Computed values

According to Stillinger-Weber (force field), Cd2SeS [Cmmm, No. 65] has an elastic Debye temperature θ_D of 258.4 K.
At the hybrid DFT (HSE06) level, the (11-20) surface of YTlSeTe [P-6m2] (4.2 Å film) shows an electron affinity (EA) of 2.93 eV.
Measurements on In5P2As3 (alloy, F-43m) find a band gap of 0.79 eV (film, 77 K, photoluminescence). At the DFT-PBEsol level, a (100)-oriented surface of In5P2As3 [C2, No. 5] (4.7 Å thick layer) shows a calculated smallest valence-to-conduction band gap at the same k-point of 0.281 eV.
At the MVS level, neutral Al_{Pt} in Ir3PtAl4 [P4/mmm, No. 123] (cell size N_atoms = 32) shows a density of states within about 0.4 eV of the Fermi energy of 0.218 states/eV per atom.
At the PBEsol+D3(BJ) level, P2Se3 [C2/m, No. 12] (remark: doubtful: it includes the strain energy of another functional's geometry) shows an E_f of 0.05 eV per atom.
According to TM, neutral Cs_{i} in CsLiCu2Br4 [I222, No. 23] (supercell size: 32 atoms, reference: pure elements) (remark: doubtful: it includes the strain energy of another functional's geometry) has an E_form of -0.26 eV.
According to DFT (r2SCAN), a neutral Te vacancy (site 3 of 4) in NbW3Se4Te4 [P3m1] (36-atom cell) has a density of states within about 0.4 eV of the Fermi energy of 0.176 states/eV per atom.
At the DFT (r2SCAN) level, Pt2Ni2Cu3Ru [I4mm, No. 107] shows a total magnetic moment per atom of 0.48 μ_B/atom.
At the DFT-PBEsol level, Ti4Ag3 [I4/mmm] shows a density of states within about 0.4 eV of the Fermi energy of 0.665 states/eV per atom.
According to hybrid DFT (HSE06), Ir2As2TeSe [P21, No. 4] has a median energy of optical excitations of 4.785 eV and a ΔE_mix vs. P213 IrAsTe and P213 IrAsSe of 28.74 meV per atom.
At the DFT-PBEsol level, Si13C [Imm2, No. 44] shows a K_0 of 99 GPa.
According to optB88-vdW, a (100)-oriented surface of BaMg5Ga2 [Immm, No. 71] (11.2 Å thick layer) has a work function of 3.56 eV.
According to DFT-PBEsol, the (110) surface of NpSe [Fm-3m] (6.0 Å film) has a work function of 2.89 eV.
At the SOGGA level, a neutral Ni vacancy (12-fold site) in Ni7Cu2 [P-62m] (27-atom cell, Cu-rich) (remark: doubtful: it includes the strain energy of another functional's geometry) shows an E_form of 1.64 eV.
At the r2SCAN+D3(BJ) level, a nanosheet of YClBr2 [C2/m, No. 12] (3-layer slab) shows an electron affinity (EA) of 3.40 eV.
According to DFT-PBEsol, neutral v_{Al} (site 3 of 6) in GaAl6P6As [R3m, No. 160] (cell size N_atoms = 42) (remark: doubtful: the moment doesn't fit the electron count, so bands are partly filled on this k-mesh) has a total magnetization of the cell of 0.753 μ_B and a maximum spin magnetic moment on a single atom of 0.240 μ_B.